crystal & space group & system & theory & remark & result & measured \\
\hline
cubic Rb$_2$Te & - & - & DFT (PBEsol) & - & shear modulus (Hill average) 5.68 GPa; Young's modulus (Hill average) 14.84 GPa; elastic constant C11 21.10 GPa; elastic constant C12 8.60 GPa; elastic constant C44 5.33 GPa & - \\
delta-Al3Ni2 & P-3m1 & +3% uniaxial strain along [0001], other dimensions held & SevenNet-0 (machine-learned potential) & - & energy relative to the unstrained cell 8.534 meV/atom; uniaxial stress, positive in tension 6.239 GPa & - \\
layered LiRhO$_2$ & R$\bar{3}$m & -2% biaxial strain parallel to (0001) & DFT (PBEsol) & - & lattice constant a 2.989 Å; lattice constant c 14.18 Å; density 6.439 g/cm³; mean distance to the nearest neighbour 2.069 Å; shortest distance from O to its first shell of neighbours 2.045 Å; longest distance from O to its first shell of neighbours 2.141 Å & unstrained LiRhO2 (R-3m): a = 3.018, c = 14.2 Å (powder) \\
cubic Ca$_4$SO$_3$ & Pm$\bar{3}$m & - & DFT (PBE) & - & mean electronic relative permittivity 4.300; long-wavelength refractive index (mean over directions) 2.074; birefringence (extraordinary less ordinary index) 0.000 & - \\
hexagonal-diamond Ge & P63/mmc & started as lonsdaleite & B3PW91 & - & calculated band gap 0.75 eV & - \\
rocksalt CaTe & Fm$\bar{3}$m & under 4 GPa pressure & DFT (PBEsol) & - & lattice constant a 6.126 Å; density 4.845 g/cm³; mean distance to the nearest neighbour 3.063 Å; shortest distance from Ca to its first shell of neighbours 3.063 Å; longest distance from Ca to its first shell of neighbours 3.063 Å; change in volume -7.963 % & CaTe (B1, Fm-3m) at ambient pressure: density = 4.33 g/cm³; CaTe (rocksalt, Fm-3m) at ambient pressure: a = 6.345 Å \\
orthorhombic RuTl$_2$ & Fddd & - & DFT (PBEsol) & - & calculated band gap 0.00 eV & - \\
trigonal ScInN$_2$ & P3m1 & - & PW91+SOC & doubtful & hole mass (harmonic mean over directions) 0.593 m_e & - \\
Ga2AlAs3 & I-4m2 & - & PET-OMAD-S (machine-learned potential) & - & bulk modulus 65 GPa & - \\
cubic Rb & Im$\bar{3}$m & under biaxial strain of +2.4% in the (111) plane, other dimensions fixed & DFT (r2SCAN) & - & resistivity times mean free path, ρλ (in the basal plane) 27.34 10⁻¹⁶ Ω m²; resistivity times mean free path, ρλ (along c) 27.45 10⁻¹⁶ Ω m²; energy relative to the unstrained cell 2.058 meV/atom; mean in-plane stress, positive in tension 0.139 GPa & - \\
tetragonal RbN$_3$ & P4/mmm & -1.5% biaxial strain parallel to (100) & DFT (PBEsol) & - & lowest optical phonon at the zone centre (negative if imaginary) 95.91 cm⁻¹ & - \\
cubic Laves phase LaPt$_2$ & - & - & DFT (PBE) & - & density of states within about 0.2 eV of the Fermi level 0.371 states/eV per atom & - \\
cubic ZnTe & F$\bar{4}$3m & - & LAK & - & hole mass (harmonic mean over directions) 0.235 m_e & hole mass = 0.65 m_e (zincblende) \\
rhombohedral NaScS$_2$ & R$\bar{3}$m & - & PET-OMAD-S (machine-learned potential) & - & shear modulus (Hill average) 35.08 GPa; Young's modulus (Hill average) 86.29 GPa; elastic constant C11 116.0 GPa; elastic constant C12 29.25 GPa; elastic constant C13 28.21 GPa; elastic constant C33 82.34 GPa & - \\
rhombohedral YOF & R-3m & at 2.5 GPa & DFT (PBEsol) & - & lattice constant a 3.742 Å; lattice constant c 18.62 Å; density 5.467 g/cm³; mean distance to the nearest neighbour 2.282 Å; shortest distance from O to its first shell of neighbours 2.230 Å; longest distance from O to its first shell of neighbours 2.239 Å & YOF (R-3m) at ambient pressure: a = 3.797, c = 18.89 Å (powder, X-ray diffraction); YOF (rhombohedral, R-3m) at ambient pressure: density = 5.23 g/cm³ (powder, X-ray density, X-ray diffraction) \\
B2 RuGa & Pm$\bar{3}$m & -1% biaxial strain parallel to (110) & PET-MAD-S 1.6 (machine-learned potential) & - & volume 13.3 Å³ per atom & unstrained RuGa (Pm-3m): volume = 13.64 Å³/atom (diffraction) \\
tetragonal W$_2$GeSi$_3$ & P4mm & - & DFT (PBEsol) & - & volume 13.7 Å³ per atom & - \\
orthorhombic WVC$_2$ & Pmm2 & - & PET-MAD-S 1.6 (machine-learned potential) & - & bulk modulus 275 GPa & - \\
orthorhombic Ga & Cmce & uniaxially strained by -1% along [100] & revPBE+D3(BJ) & - & density of states within about 0.2 eV of the Fermi level 0.186 states/eV per atom; mean Fermi velocity 8.037 10⁵ m/s; uniaxial stress, positive in tension -0.287 GPa & - \\
cubic SrSn$_3$Te$_4$ & Pm$\bar{3}$m & - & DFT (r2SCAN) & - & volume 33.8 Å³ per atom & - \\
trigonal WMoCSi & P3m1 & - & DFT (r2SCAN) & - & lowest optical phonon at the zone centre (negative if imaginary) 168.5 cm⁻¹; resistivity from phonons at 300 K (in the basal plane) 31.82 μΩ cm; resistivity from phonons at 300 K (along c) 14.97 μΩ cm; electron-phonon coupling constant λ 0.339; electrons' mean free path at 300 K 7.380 nm & - \\
B1 NbC & - & - & SevenNet-0 (machine-learned potential) & - & volume 11.4 Å³ per atom & volume = 11.16 Å³/atom (diffraction) \\
Li2O & Fm-3m & - & DFT (PBEsol) & - & lattice constant a 4.586 Å; density 2.058 g/cm³; mean distance to the nearest neighbour 1.986 Å; mean distance from Li to its 4 nearest neighbours 1.986 Å & a = 4.611 Å (anti-fluorite, 298 K), density = 2.013 g/cm³ (CaF2 type) \\
hcp Zr & - & - & DFT (PBEsol) & - & density of states within about 0.2 eV of the Fermi level 1.020 states/eV per atom; Drude plasma energy (mean over directions) 4.144 eV; Drude plasma energy (in the basal plane) 3.974 eV; Drude plasma energy (along c) 4.465 eV; resistivity times mean free path, ρλ (mean over directions) 12.54 10⁻¹⁶ Ω m²; resistivity times mean free path, ρλ (in the basal plane) 14.92 10⁻¹⁶ Ω m² & - \\
cubic AgCuSn & F$\bar{4}$3m & - & DFT (r2SCAN) & - & elastic Debye temperature 209.8 K & - \\
Cs2TiCl6 & Fm-3m & +1.6% biaxial strain in the (001) plane, other dimensions held & DFT (r2SCAN) & - & calculated smallest direct gap 2.606 eV & - \\
2H-Ag & - & under biaxial strain of +1% in the (0001) plane, other dimensions fixed & EAM (force field) & - & lowest optical phonon at the zone centre (negative if imaginary) 77.39 cm⁻¹ & - \\
half-Heusler HfNiSi & - & - & DFT-LDA & - & lowest optical phonon at the zone centre (negative if imaginary) 251.8 cm⁻¹ & - \\
rock-salt HfC & Fm-3m & - & DFT (PBEsol) & - & density of states within about 0.4 eV of the Fermi level 0.151 states/eV per atom; Drude plasma energy (mean over directions) 3.542 eV; resistivity times mean free path, ρλ (mean over directions) 27.29 10⁻¹⁶ Ω m² & - \\
Cs3NaI4 & Pm-3m & - & DFT-LDA & doubtful: the cell and its end members may not have kept one structure & energy of mixing from NaI and CsI in the Fm-3m structure 74.85 meV/atom & - \\
A15 V$_3$Sn & - & - & DFT (PBEsol) & - & density of states within about 0.2 eV of the Fermi level 1.460 states/eV per atom & - \\
tetragonal MgZn$_2$O$_3$ & I$\bar{4}$m2 & -1% biaxial strain parallel to (100) & PET-MAD-S 1.6 (machine-learned potential) & - & mean lattice thermal conductivity at 300 K 36.76 W/(m K); lattice thermal conductivity across the c axis at 300 K 41.18 W/(m K); mean lattice thermal conductivity at 300 K with a single isotope of each element 39.92 W/(m K) & - \\